With r2SCAN meta-GGA, we obtain for MgMo2O7 (magnesium dimolybdate) (P2_1) a density of 3.17 g/cm³, a decomposition energy (negative if stable) of 41 meV atom⁻¹ and a cohesive energy of 5.57 eV per atom.
Calculations on the cation-first AlGaAs2/GaAs interface with GaAs under −1% strain with DFT (PBEsol) yield an absolute strain in the barrier layer of 1.13 %.
With r2SCAN meta-GGA, we obtain for MgZr4C3N2 (P3m1) a net magnetization of 0.00 μ_B/atom.
With HSE06 hybrid DFT, we obtain for a N substitutional on O in calcite-type indium orthoborate (R-3c) a HSE06 donor ionization energy of 4.70 eV.
When YOF (R-3m) is measured, the volume is 13.10 Å³/atom (diffraction). With r2SCAN meta-GGA, we obtain for YOF (yttrium oxyfluoride) (P-3m1) a volume of 13.5 Å^3/atom.
Calculations on ordered Mg0.5Zn0.5Pd(331) (Fm-3m) with r2SCAN meta-GGA yield a surface energy of 1.38 J/m^2.
Calculations on HfO2 with an O vacancy on a threefold site next to Ti (Δμ(O) = −3 eV) with HSE06 hybrid DFT yield a thermal trap depth of the first electron of 2.48 eV, a first-electron relaxation energy of 1.05 eV, a defect correlation energy U of 0.724 eV and a binding energy E_bind of 0.527 eV.
Calculations on Th2N2Te (I4/mmm) with r2SCAN+rVV10 yield a net magnetization of 0.00 μ_B/atom.
Calculations on CoNiGaGe (P2_1) with r2SCAN meta-GGA (remark: the magnetic order is undecided) yield a maximum local moment m_max of 0.39 μ_B, a magnetisation μ0M of 0.00 T, a magnitude of the spin polarization at the Fermi level of 0.0 % and an E(lowest non-FM order) − E(FM) of -3 meV per magnetic atom.
With r2SCAN meta-GGA, we obtain for gurimite (barium orthovanadate) an ion-clamped dielectric constant (r²SCAN) of 3.68.
Calculations on Lu3SbSe6 (Fdd2) with r2SCAN+rVV10 yield a heat of formation of -1.62 eV per atom.
With RPBE, we obtain for the (010) surface of Th2Ru2Pb (Cmmm) (remark: on the Th side of (010), nearest to Ru) a RPBE activation energy for N2 dissociation from the gas phase of 1.08 eV, a N2 dissociation TS energy (RPBE) of 1.08 eV and an E_ads(dissociated N2, adjacent fragments, RPBE) of -0.55 eV.
With HSE06 hybrid DFT, we obtain for Sr2CdAs2 (Cmc2_1) a calculated smallest direct band-gap energy Eg,dir of 1.20 eV.
Calculations on the 2.3 nm HfO2 film on 0.5 nm SiO2 with a top electrode of TiN and 3 C in the oxygen atomic layer with VASP (PBE) yield a Vth of 0.277 V, a channel sheet carrier density of 7.00 10¹²/cm² and a metal gate EWF of 4.48 eV.
With r2SCAN+rVV10, we obtain for La3SnS (Pm-3m) a density of 5.82 g/cm³, a decomposition energy (negative if stable) of 268 meV atom⁻¹, a cohesive energy of 5.02 eV per atom and an electronic density of states at the Fermi level N(EF) of 0.89 per eV per atom.
With r2SCAN+rVV10, we obtain for Ba4Ge4H (P21/m) a density of 5.27 g/cm³, a decomposition energy (negative if stable) of 11 meV atom⁻¹, a cohesive energy of 3.76 eV per atom and an electronic density of states at the Fermi level N(EF) of 0.26 per eV per atom.
With r2SCAN meta-GGA, we obtain for AlWReO8 (Cm) a calculated energy gap of 3.49 eV.
With r2SCAN meta-GGA, we obtain for Gd3O4I (I-4m2) (remark: the magnetic order is undecided) a maximum local moment m_max of 6.89 μ_B, a magnetisation μ0M of 0.51 T and an E(lowest non-FM order) − E(FM) of -4 meV per magnetic atom.
With PET-MAD, on a structure that it relaxed and DFT didn't, we obtain for Ti2B2C(01-15) (R-3m) an adsorption energy of atomic chlorine with the structure optimized and evaluated by a machine-learning potential of -2.08 eV, an OH adsorption energy from relaxation with a machine-learned potential of -1.82 eV and a ΔE_Cl* − ΔE_OH* (ML potential, structure optimized with the same potential) of -0.25 eV.
With r2SCAN meta-GGA, we obtain for LaErAl4 (P6/mmm) a volume of 22.3 Å^3/atom.
Calculations on the Mo(100)/MgO/MnO heterostructure at −1.2% strain with VASP (PBE+U) yield an electron work function of 2.25 eV, an ordering energy ΔE of 12.1 meV and a work of separation per unit area of 2.14 J/m^2.
With r2SCAN meta-GGA, we obtain for the (11-22) surface of CaAuSi (P-6m2) an E_vac − EF of 3.10 eV.
Calculations on Pt2InSn2(0001) (P6_3/mmc) with RPBE (remark: on (0001), nearest to Pt and Sn) yield an E_ads(dissociated CH4, adjacent fragments, RPBE) of 0.86 eV.
Calculations on Si: silicon with 3 Si added, structure 8015c2 with r2SCAN meta-GGA yield an E − E_initial of -1.94 eV.
Calculations on NaAu2TaS4 (I-42m) with r2SCAN+rVV10 yield a net magnetization of 0.00 μ_B/atom.
Experiment gives LiCoO2 (R-3m) a formation enthalpy of -679.6 kJ/mol (powder, 300 K). With r2SCAN meta-GGA, we obtain for LiCoO2 (lithium cobaltate) (Fd-3m) a heat of formation of -1.75 eV per atom.
Calculations on the (10-11) surface of MgAu2Ga (P63/mmc) (another cut) with r2SCAN meta-GGA yield a surface energy of 0.98 J/m^2.
Calculations on RbLiBi2O6 (R3) with r2SCAN meta-GGA yield a net magnetization of 0.00 μ_B/atom.
With learned potential, on a structure that it relaxed and DFT didn't, we obtain for RhSnTe2(0001) (R-3m) an adsorption energy of atomic carbon with the structure optimized and evaluated by a machine-learning potential of 3.68 eV, a CH3 adsorption energy from relaxation with a machine-learned potential of 0.85 eV and a ΔE_C* − ΔE_CH3* (ML potential, structure optimized with the same potential) of 2.83 eV.
As measured, WC (P-6m2) has a volume of 10.38 Å³/atom (300 K, diffraction). With r2SCAN+rVV10, we obtain for WC (tungsten carbide) (Fm-3m) a volume of 10.3 Å^3/atom.
Calculations on MgGaAlO4 (Imma) with r2SCAN meta-GGA yield a volume of 9.9 Å^3/atom.
Calculations on SrCl2·2H2O (C2/c) with DD-r2SCANH with spin-orbit coupling yield a DD-r2SCANH minimum direct gap minus fundamental gap of 0.00 eV.